With revTPSS, we obtain for α-AgGaO2 an a of 2.993 Å and a c-axis length of 18.700 Å. Experiment gives AgGaO2 (R-3m) a = 2.989, c = 18.534 Å (3-layer polytype, powder).